First-principles data

Formula, Symmetry, Case, Theory, Remark, Result, observed
bixbyite indium(III) oxide, "Ia-3, #206", "gap: HSE06, wavelength: 589, thickness: 500", r2SCAN, -, calculated Kane energy at the minimum direct band gap 0.00 eV, -
wolframite-type gallium tantalate, -, Mg in an interstitial position, "the study of a defect (r2SCAN, against HSE06's band edges, with one trapped carrier's self-interaction removed)", -, ΔH_f of the defect at E_F = E_VBM + E_g/2 in its most favorable growth limit 0.31 eV; midgap interstitial formation energy E_form relative to the elemental phase -2.73 eV, -
SrAg2GeSe4, I222, -, r2SCAN+rVV10, -, net magnetization 0.00 μB/atom, -
Cu24MnSn3W4S32, "I-42m, #121", -, r2SCAN, -, G-modulus 24 GPa; E-modulus 64 GPa, -
Co2Ir, P63/mmc, -, r2SCAN, -, net magnetization 1.44 μB/atom, -
YBiS3, "P21/m, #11", -, r2SCAN+rVV10, -, E_form -1.38 eV per atom, -
Fe9Co7, "Pm-3m, #221", -, r2SCAN, -, average volume per atom 11.4 Å³ per atom, -
alpha-gallium(III) oxide, -, -, r2SCAN+U, -, calculated direct gap E_g^dir 3.81 eV, smallest direct gap = 5.3 eV (α (corundum))
orthorhombic MnFeP, Pnma, -, r2SCAN, -, largest atom-resolved magnetic moment 3.33 μ_B; saturation magnetisation μ_0M_s 1.34 T; magnitude of the spin polarisation P at the Fermi energy 15 %; energy of the lowest non-ferromagnetic order relative to the ferromagnetic state 15 meV per magnetic atom, ordered moment = 2.6 μB (for Mn)
Ta6W3Ru, "P21/m, #11", -, r2SCAN, -, average volume per atom 16.8 Å³ per atom, -
Y6Bi17WO36, "P1, #1", -, r2SCAN, the magnetic order is undecided, net magnetization 0.02 μB/atom, -
Ti3Ni20B6, Fm-3m, -, r2SCAN, -, calculated density 8.09 g/cm³; energy relative to competing phases -20 meV per atom; cohesive energy 5.40 eV per atom; DOS at the Fermi level 0.72 per eV per atom, -